At the PET-OMat-S (machine-learned potential) level, Gd2 In2 Li1 Zn1 (P-6m2) shows a lowest optical phonon at the zone centre (negative if imaginary) of -37.20 cm⁻¹.
According to r²SCAN, fluorite-type LuH2 (Fm-3m) (under biaxial strain of -0.75% in the (110) plane) has a density of 9.553 g/cm³, a mean distance to the nearest neighbour of 2.150 Å, a shortest distance from Lu to its first shell of neighbours of 2.150 Å, a longest distance from Lu to its first shell of neighbours of 2.158 Å and a strain normal to the (110) plane of 0.369 %. As measured, unstrained LuH2 (fluorite, Fm-3m) has a density of 9.22 g/cm³.
At the PBEsol level, Hf1 O4 Sn1 (P2_1/m) (under biaxial strain of -1% in the (010) plane) shows an electron effective mass of 0.42 electron masses.
According to WC, B2 Co1 Fe2 Ni1 (Cm) (remark: doubtful: it includes the strain energy of another functional's geometry) has a formation energy of -0.3 eV per atom.
According to PBEsol, low cristobalite (SiO2) (at a pressure of 3 GPa) (remark: without LO-TO splitting) has a highest zone-center phonon of 1145 cm⁻¹. Experiment gives SiO2 (P41212) at ambient pressure a highest zone-centre phonon of 1196 cm⁻¹ (powder, infrared spectroscopy).
At the PBEsol level, H1 Li4 N1 (I4_1/a) (under biaxial strain of -1% in the (100) plane) shows a lowest optical phonon at the zone centre (negative if imaginary) of 161.9 cm⁻¹, a mean electronic relative permittivity of 5.348 and a long-wavelength refractive index (mean over directions) of 2.312.
According to PBE, Ba1 La1 O6 Ti2 (Fm-3m) has a density of states within about 0.2 eV of the Fermi level of 0.250 states/eV per atom.
According to PBEsol, Ca1 O6 Pb1 Sn1 Zr1 (F-43m) (remark: doubtful) has an electron effective mass of 0.39 electron masses.
At the MACE-MPA-0 (machine-learned potential) level, As2 Ga1 Sb1 (R3m) shows a formation energy of 0.0 eV per atom.
At the PBE level, Mo1 N2 Nb1 (P4/mmm) (remark: doubtful) shows a mean Fermi velocity of 5.516 10⁵ m/s.
At the GW (G₀W₀@PBE) level, Ge1 Mg1 N2 (P3m1) (at a pressure of 2 GPa) shows a calculated band gap of 1.4 eV. Experimentally, Ge1 Mg1 N2 (Pna21) has a band gap of 4.28 eV (film, optical transmittance).
According to PET-OMat-S (machine-learned potential), Tl2Pb2FeO6 (I4/mmm) (remark: doubtful: it relaxed to a cell whose proportions differ from the given one's by over 8%) has a volume of 16 Å³ per atom.